compound; space group; system; experiment; method; average volume per atom [Å³ per atom]
tetragonal Mo2 W1; P4/mmm; -; -; LDA; 15.1
SrBi2HfO6; R3; -; -; PBEsol; 15.4
hexagonal As2 Ga3 P1; P6₃mc; -; -; LDA; 21.2
HgPt3Al8; Pm-3m; -; -; r²SCAN; 17.9
Ca2NI; P63/mmc; +1% biaxial strain in the (10-10) plane; -; mBEEF; 23.8
cubic Li1 Na1 Te1; F4̄3m; -; Li1 Na1 Te1 (Pnma): volume 25.07 Å³/atom (diffraction); r²SCAN; 27.8
VCrPt4; Pmmm; -3% uniaxial strain along [010]; -; SevenNet-l3i5 (machine-learned potential); 14.5
CdCN2; I-4m2; -; CdCN2 (R-3m): volume 13.10 Å³/atom (diffraction); HSE06; 16.9